Crystal	Symmetry	System	Theory	Remark	Volume [Å³/atom]	measured
K2AgSbO4	I-4	+1% biaxial strain in the (001) plane	GGA-PBEsol	-	18.1	-
AcCuF6	C2/m	at 7.5 GPa	r²SCAN	-	11.9	-
Zn2CdTe3	Cmc21	-	PET-MAD-S 1.6+D3(BJ) (machine-learned potential)	-	30.0	-
Cs$_3$TlF$_4$	R3m, #160	ε$_{biax}$ = +2% in the (0001) plane	optB88-vdW	-	25.4	-
YNi$_2$Ga	R$\bar{3}$m, #166	-	SevenNet-l3i5 (machine-learned potential)	-	16.9	-
Ta$_5$V	P4/mmm, #123	ε_[110] = -1.5%, uniaxial	PET-OMat-S (machine-learned potential)	-	17.5	-
copper tantalum nitride	I4$_1$/amd, #141	-	r²SCAN	-	11.0	CuTaN2 (R-3m): volume 12.38 Å³/atom (293 K, diffraction)
Ag2CdSiS4	Pmn21	+2.4% biaxial strain in the (010) plane	MACE-MPA-0+D3(BJ) (machine-learned potential)	-	22.3	-
BaZn2Si	R-3m	-	r2SCAN+rVV10	-	23.1	-
zinc aluminate spinel	Fd$\bar{3}$m, #227	ε$_{biax}$ = -0.5% in the (001) plane	PET-MAD-S 1.6 (machine-learned potential)	-	9.4	unstrained ZnAl2O4 (Fd-3m): volume 9.44 Å³/atom (diffraction)
CsPdCl$_3$	C2/m, #12	-	SevenNet-0 (machine-learned potential)	doubtful: it relaxed to a cell whose proportions differ from the given one's by over 8%	36.2	-
Ga$_3$ScO$_6$	R$\bar{3}$, #148	-	GGA-PBEsol	-	10.5	-
Y$_2$VAsO$_8$	I$\bar{4}$m2, #119	-	r²SCAN	-	13.2	-
SrNiGeZn$_2$	Cmcm, #63	-	MACE-MPA-0 (machine-learned potential)	-	19.4	-
Li$_7$TaO$_6$	R3, #146	ε$_{biax}$ = -2.4% in the (0001) plane	r²SCAN	-	8.9	-
ThCr2Si2-type SrCo2Si2	I4/mmm	-	PET-OMat-S (machine-learned potential)	-	16.7	-
MgHg$_2$ZnTe$_4$	R3m, #160	-	GGA-PBEsol	-	32.5	-
LuScTe2BrCl	Pmm2	-	LDA	-	29.0	-
YAP (yttrium orthoaluminate)	-	-	r2SCAN+D3(BJ)	-	10.1	YAlO3 (P63/mmc): volume 12.34 Å³/atom (diffraction)
B$_5$N$_2$P$_2$Sb	R3m, #160	-	optB88-vdW	-	10.9	-
CdMn$_2$SnO$_6$	R3, #146	-	PET-OMat-S (machine-learned potential)	-	12.0	-
Cd$_3$HgS$_3$Se	Pm, #6	-	r2SCAN+D4	-	26.1	-
AgCdVSO$_3$	P1, #1	-	GGA-PBEsol	-	17.3	-
lanthanum tantalate	I4$_1$/a, #88	ε$_{biax}$ = +1.2% in the (001) plane	GGA-PBEsol	-	14.0	unstrained LaTaO4 (Cmc21): volume 13.70 Å³/atom (diffraction)